Simulation summary

Within DFT (PBEsol), Ag2Gd (space group I4/mmm) is found to have a heat of formation of -0.29 eV atom⁻¹.
BaNaO9P3 (space group P212121) was studied in r²SCANh, where its heat of formation equals -2.65 eV atom⁻¹.
Within MS2, Ba2CuO6Te (space group C2/m) is found to have a heat of formation of -1.93 eV atom⁻¹.
D022 Pt3V was studied in r2SCAN meta-GGA, where its unit-cell parameter a equals 3.861 angstrom and its c equals 7.910 angstrom. In experiments on it, a = 3.846, c = 7.796 Å.
BaIn2La2Se7 (space group Pbam) was studied in revPBE, where its heat of formation equals -1.40 eV atom⁻¹.
Within HSEsol, matlockite-type BrFPb is found to have an elastic stiffness coefficient c33 of 42.8 GPa, an elastic stiffness coefficient c44 of 22.0 GPa and an elastic stiffness coefficient c66 of 32.9 GPa.
Within r²SCAN+D3, BaCuDy2O5 (space group Pnma) is found to have a heat of formation of -3.06 eV atom⁻¹.
Within RPBE, BaZnP2O7 (space group P-1) is found to have an optical dielectric constant of 2.76.
Within DFT (PBEsol), BaO5Sm2Zn (space group Pnma) (remark: 4f levels left out) is found to have a computed direct gap Eg^dir of 2.98 eV.
chalcopyrite AlCuTe2 (geometry from r2SCAN plus rVV10 nonlocal correlation) was studied in mTASK, where its computed VBM–CBM gap equals 2.47 eV. Experiment gives it a band gap of 2.06 eV.
Mo (space group Im-3m) was studied in B3LYP, where its Debye temp. equals 455 K. Experimentally, Mo (Im-3m) has a Debye temperature of 379 K (calorimetric).
Within HSE06 hybrid DFT, CuRb2S4V (space group Fddd) is found to have a unit-cell parameter a of 5.462 angstrom, a unit cell dimension b of 13.579 angstrom and a c of 23.806 angstrom. When CuRb2S4V (Fddd) is measured, a = 5.448, b = 13.31, c = 23.431 Å (X-ray diffraction, on the paper's own axes).
P2S8Zn3 (space group P-4n2) was studied in r²SCAN0, where its computed VBM–CBM gap equals 4.47 eV. As measured, it has a band gap of 3.12 eV (optical).
CeIr2 (space group Fd-3m) was studied in DFT (PBEsol), where its Ce spin moment equals 0.00 Bohr magnetons.
Within OFR2, olivine-type S4Tm2Zn (remark: 4f levels left out) is found to have a computed direct gap Eg^dir of 2.43 eV. When S4Tm2Zn (Pnma) is measured, the band gap is 3.6 eV (olivine type).
Within PBEsol, harmonic, on the crystal relaxed again in that, double perovskite Ba2MgO6W (space group Fm-3m) is found to have an ω_max(Γ) with LO-TO splitting of 806 cm^-1.
Within optB86b-vdW, GdCd4O(BO3)3 (space group Cm) is found to have a heat of formation of -2.14 eV atom⁻¹.
P2Se5 (space group P21/c) was studied in HSE06+D3, where its computed direct gap Eg^dir equals 1.86 eV.
Within r²SCANh, rutile-type F2Zn is found to have a unit-cell parameter a of 4.693 angstrom and a c of 3.120 angstrom. Experimentally, it has a = 4.704, c = 3.134 Å (rutile, diffraction).
CdGe2Na2Se6 (space group Cc) was studied in AM05, where its heat of formation equals -0.59 eV atom⁻¹.
filled skutterudite CeOs4P12 was studied in optB86b-vdW, where its mean atomic volume equals 15.7 Å^3/atom.
Within DFT-LDA, Th3P4-type Nd3Te4 is found to have a unit-cell parameter a of 9.301 angstrom. As measured, it has a = 9.43 Å (diffraction).
Cs2O4S (space group Pnma) was studied in r²SCANh, where its heat of formation equals -2.05 eV atom⁻¹. Experiment gives it a formation enthalpy of -1410.2 kJ/mol (298 K).
cubic Co3O4 was studied in B3LYP (remark: in its own antiferromagnetic order), where its net magnetization equals 0.00 μB/atom.
Within LAK, zinc-blende AlP (space group F-43m) is found to have a unit-cell parameter a of 5.499 angstrom. As measured, it has a = 5.45 Å (300 K).
double perovskite Ba2GdNbO6 (space group I4/m) was studied in r²SCAN0, where its mean atomic volume equals 15.2 Å^3/atom. When Ba2GdNbO6 (I4/m) is measured, the volume is 15.33 Å³/atom (diffraction).
Within r2SCAN meta-GGA, CuMg2 (space group Fddd) is found to have a unit-cell parameter a of 5.221 angstrom, a unit cell dimension b of 8.960 angstrom and a c of 18.200 angstrom. When it is measured, a = 5.284, b = 9.07, c = 18.25 Å (diffraction, on the paper's own axes).
NaSb (space group P21/c) was studied in PBE+D3, where its heat of formation equals -0.34 eV atom⁻¹. In experiments on it, the formation enthalpy is -15.8 kcal/mol (monoclinic, 298 K).
rock-salt AgCl was studied in HSE06 hybrid DFT, where its computed direct gap Eg^dir equals 4.43 eV. Experiment gives AgCl (Fm-3m) a smallest direct gap of 5.15 eV.
LiNO3 (space group R-3c) was studied in DFT (PBE), where its unit-cell parameter a equals 4.760 angstrom and its c equals 15.457 angstrom. Measurements on LiNO3 (R-3c) find a = 4.692, c = 15.215 Å (single crystal, single-crystal X-ray diffraction).
Within r2SCAN meta-GGA, barite-type O4PbS is found to have a unit-cell parameter a of 8.455 angstrom, a unit cell dimension b of 5.417 angstrom and a c of 6.983 angstrom. In experiments on it, a = 8.48 Å (synchrotron powder XRD, on the paper's own axes).
Within r²SCAN+D3, cubanite (CuFe2S3) (space group Pnma) (remark: D3 may have made this false) is found to have a unit-cell parameter a of 6.177 angstrom, a unit cell dimension b of 10.947 angstrom and a c of 6.383 angstrom. When it is measured, a = 6.234, b = 11.12, c = 6.468 Å (diffraction, on the paper's own axes).